HSE06 predicts that La2ZnO4 in Cmce has a computed minimum direct band gap of 3.28 eV. HSE06 gives orthorhombic Ca₂CdAs₂ in Cmc2₁, No. 36 a computed minimum direct band gap of 1.58 eV. Experiment gives Ca2CdAs2 (Cmc21) a band gap of 1.0 eV (UV/vis absorption). r2SCAN+rVV10 predicts that monoclinic RbTaCl₆ in C2/c, No. 15 has a computed minimum direct band gap of 3.08 eV. HSE06+D3 gives WO2Cl2 in Cc a computed minimum direct band gap of 3.38 eV and a D_calc of 4.71 g/cc. As measured, it has a band gap of 2.8 eV (UV-vis diffuse reflectance). As measured, WO2Cl2 (orthorhombic) has a density of 4.67 g/cm³ (298 K). HSE06 gives monoclinic Tl₂Cu₂HfTe₄ in C2/m, No. 12 a computed minimum direct band gap of 0.38 eV. r2SCAN+rVV10 predicts that monoclinic ReAlSi in Cm, No. 8 has a computed minimum direct band gap of 0.76 eV. HSE06 gives Tl2BaTe2 in R-3m a computed minimum direct band gap of 2.22 eV. HSE06 gives rhombohedral LuAuO₂ in R-3m, No. 166 a computed minimum direct band gap of 3.47 eV.